Computed values

formula & space group & case & lab value & functional & remark & result \\
\hline
monoclinic Pb$_2$Sn$_2$Te$_3$Se & Cm, #8 & - & - & PBEsol & - & E$_{form}$ -0.4 eV per atom \\
orthorhombic HfGa$_3$ & Fmmm, #69 & - & HfGa3 (I4/mmm): volume = 17.01 Å³/atom (diffraction) & HSE06 & - & V/N 17 Å³ per atom \\
tetragonal Pt$_3$Ni$_2$Au & P4/mmm, #123 & at a pressure of 5 GPa & - & HISS & - & net magnetization 0.6 μB/atom \\
ZrGaAl2 & I4/mmm & - & - & r2SCAN-L & - & E$_{form}$ -0.5 eV per atom \\
tetragonal W$_3$Cu$_2$ & I4/mmm, #139 & - & - & r2SCAN+SOC & - & near-Fermi-level density of states (DOS, window half-width ≈ 0.2 eV) 0.645 states/eV per atom \\
hexagonal Cu$_3$P & P6$_3$22, #182 & - & Cu3P (P63cm): volume = 12.48 Å³/atom (diffraction) & LDA & - & V/N 13 Å³ per atom \\
rhombohedral Sr$_2$PtAl & R3m, #160 & - & - & WC & - & E$_{form}$ -0.7 eV per atom \\
orthorhombic HfGe$_3$Zr$_4$N$_2$ & Fmmm, #69 & - & - & r2SCAN & without LO-TO splitting & top zone-centre optical mode 594 1/cm \\
trigonal MgYAlSi$_2$ & P3m1, #156 & - & - & r2SCAN+SOC & - & V/N 21 Å³ per atom \\
orthorhombic P$_2$Te$_5$ & Fdd2, #43 & - & - & PET-OMat-S (machine-learned potential) & without LO-TO splitting & top zone-centre optical mode 310 1/cm \\
orthorhombic SrLaCo & Cmcm, #63 & - & - & LDA & - & near-Fermi-level density of states (DOS, window half-width ≈ 0.2 eV) 0.869 states/eV per atom \\
Ba2ZrPdO6 & Fm-3m & - & - & LDA & doubtful & electron band mass 0.38 m_0 \\
LiNbO3-type ZnTiO$_3$ & R3c, #161 & biaxially strained by +1.5% in the (0001) plane & - & rigid-ion Morse (force field) & - & total energy per atom referenced to zero strain 5.556 meV per atom; average of the two in-plane principal stresses (tension taken as positive) 5.762 GPa \\
tetragonal WZnAl$_2$ & I$\bar{4}$m2, #119 & biaxially strained by -2% in the (001) plane & - & PBEsol & without LO-TO splitting & top zone-centre optical mode 394 1/cm \\
rhombohedral Li$_2$MgC$_2$O$_6$ & R$\bar{3}$m, #166 & - & - & EV93 & - & electron band mass 1.06 m_0 \\
rhombohedral CuSiO$_3$ & R$\bar{3}$, #148 & - & - & WC & - & near-Fermi-level density of states (DOS, window half-width ≈ 0.2 eV) 0.537 states/eV per atom; degree of spin polarisation around E$_F$ -99.67 %; largest on-site spin moment 0.627 μB \\
tetragonal HfMo$_5$Ge$_2$ & P$\bar{4}$m2, #115 & - & - & r2SCAN & - & E$_{form}$ -0.2 eV per atom \\
rhombohedral YAsO$_3$ & R3m, #160 & - & - & r2SCAN & - & E$_{form}$ -2.6 eV per atom \\
orthorhombic Rb$_2$NaKH$_4$ & Cmmm, #65 & - & - & PBEsol & - & K$_0$ 14 GPa \\
Pb3MgSnTe5 & R3m & - & - & PBEsol0 & - & V/N 31 Å³ per atom \\
tetragonal VNbWC$_3$ & I4mm, #107 & uniaxial strain ∥ [100]: +1% & - & r2SCAN & - & calculated bandgap 0.0 eV \\
rhombohedral InGa$_3$P$_2$Sb$_2$ & R3m, #160 & - & - & r2SCAN & - & E$_{form}$ -0.2 eV per atom \\
MgCdZn2S4 & P-42m & -2% biaxial strain in the (001) plane & - & HSE06 & without LO-TO splitting & top zone-centre optical mode 364 1/cm \\
1T-VSe$_2$ & P$\bar{3}$m1, #164 & uniaxial strain ∥ [0001]: -2% & - & LDA & - & near-Fermi-level density of states (DOS, window half-width ≈ 0.2 eV) 0.754 states/eV per atom; mean Fermi speed 3.198 10⁵ m/s; largest on-site spin moment 0.000 μB \\
tetragonal FeNi$_4$Ge$_3$ & P4/mmm, #123 & - & - & r2SCAN & - & softest optical mode frequency at q = 0 (negative if unstable) 42.55 1/cm \\
tetragonal Lu$_2$PdAg & P4/mmm, #123 & - & - & vdW-DF2 & - & softest optical mode frequency at q = 0 (negative if unstable) 60.74 1/cm \\
orthorhombic Na$_2$LiTlI$_4$ & Cmmm, #65 & - & - & r2SCAN+D3(BJ) & - & electron band mass 0.40 m_0 \\
Ru2O3 & Immm & - & - & PBEsol & - & E$_{form}$ -0.6 eV per atom \\
SrCuAlSi2 & I-4m2 & - & - & LDA+SOC & - & near-Fermi-level density of states (DOS, window half-width ≈ 0.2 eV) 0.263 states/eV per atom \\
hexagonal ScZrCu$_4$Ga$_2$ & P$\bar{6}$m2, #187 & - & - & r2SCAN & - & V/N 15 Å³ per atom \\
trigonal Zn$_2$STe & P3m1, #156 & - & - & PET-OMAD-S (machine-learned potential) & - & V/N 23 Å³ per atom \\
TeO2 & Fdd2 & - & TeO2 (P41212): volume = 14.66 Å³/atom (diffraction) & PET-OMAD-S+D3(BJ) (machine-learned potential) & doubtful: it relaxed to a cell whose proportions differ from the given one's by over 8% & V/N 15 Å³ per atom \\